DFT results

crystal & space group & system & method & remark & result & experiment \\
\hline
YRu$_2$Li$_3$ intermetallic & P6/mmm & - & PET-OMat-S (machine-learned potential) & without LO-TO splitting & highest zone-center phonon frequency 593 cm⁻¹ & - \\
MnCoNi$_6$ intermetallic & Pmm2 & ε_[001] = -0.75%, uniaxial & PBEsol & - & volume 10.6 Å³ per atom & - \\
rock-salt CaO & Fm-3m & -2.4% uniaxial strain along [110] & PET-OMAD-S (machine-learned potential) & - & volume 13.3 Å³ per atom & unstrained CaO (Fm-3m): volume 13.92 Å³/atom (300 K, diffraction) \\
tin zinc selenide SnZn$_4$Se$_5$ & I4/mmm & 15 GPa & HSE06 & - & calculated band gap 0.00 eV & - \\
ordered Sn$_{0.25}$Ge$_{0.75}$ & R3m & - & PBEsol & - & volume 25.7 Å³ per atom & - \\
ordered Al$_{0.5}$Ga$_{0.5}$Sb$_{0.75}$As$_{0.25}$ & P3m1 & - & PET-OMat-S (machine-learned potential) & - & volume 28.4 Å³ per atom & - \\
MgCu2SnSe4 & I-4 & - & HSE06 & - & calculated band gap 0.99 eV & - \\
AlYGeO$_5$ & Pbam & (010)-plane biaxial strain: +4.5%, cell clamped out of plane & PBEsol & - & mean electron effective mass 0.39 electron masses & - \\
PbGe$_2$SSe$_2$ & Imm2 & 4 GPa & AK13 & - & onset of strong absorption (10 per μm) 1.342 eV; reflectance at 589 nm 51.09 %; refractive index at 589 nm 5.114; extinction coefficient at 589 nm 2.108; refractive index at 193 nm 0.847; extinction coefficient at 193 nm 1.867 & - \\
rubidium silver gold sulfide RbAg$_2$AuS$_2$ & C2/m & C2/m atomic arrangement with 33% mixed pairs & r2SCAN+D4 & doubtful: it includes the strain energy of another functional's geometry & formation energy -0.50 eV per atom & - \\
V$_4$Mn$_3$Ru intermetallic & Pmmm & - & LDA & doubtful: it includes the strain energy of another functional's geometry & formation energy -0.28 eV per atom & - \\
Ti$_2$WS$_2$Se$_4$ & P3m1 & (0001)-plane biaxial strain: -3%, cell clamped out of plane & GFN1-xTB (tight binding) & doubtful: it relaxed to a cell whose proportions differ from the given one's by over 8% & energy relative to the unstrained cell 16.66 meV/atom; mean in-plane stress, positive in tension -5.137 GPa & - \\